DFT results

Crystal; Symmetry; Case; Functional; Result; experiment
SrAg2Si2; I4/mmm; at 2 GPa; GGA-PBEsol; calculated E_gap 0.00 eV; -
orthorhombic ordered In₀.₅Ga₀.₅P₀.₂₅As₀.₅Sb₀.₂₅; Pmm2; +1.6% [001] uniaxial strain; PBEsol+D3(BJ); "strain-induced change in total energy 1.071 meV per atom; uniaxial stress (tension positive) 0.929 GPa"; -
tetragonal SrPbTi₂O₆; I-42m; pressurized to 8 GPa; GGA-PBEsol; V/N 11.5 Å³/atom; -
monoclinic ZrGeSi₂O₈; C2; -; rigid-ion Morse (force field); bulk modulus B_0 3 GPa; -
Zn4SSeTe2; P3m1; -; PET-OMat-S (machine-learned potential); bulk modulus B_0 50 GPa; -
trigonal NbWS₃Se; P3m1; +3% biaxial strain in (0001), no Poisson relaxation; rev-vdW-DF2; "average nearest-neighbour interatomic distance 2.491 Å; shortest center-to-vertex distance in the Se coordination polyhedron 2.572 Å; distance from selenium to the furthest atom in its first coordination sphere 2.572 Å"; -
rhombohedral LN; R3c; -; PBE0@PBE; calculated E_gap 6.15 eV; optical gap = 3.85 eV (single crystal, congruent composition, absorption edge at 322 nm)
corundum-type In2O3; R-3c; -; GGA-PBE; V/N 13.2 Å³/atom; volume = 12.61 Å³/atom (diffraction)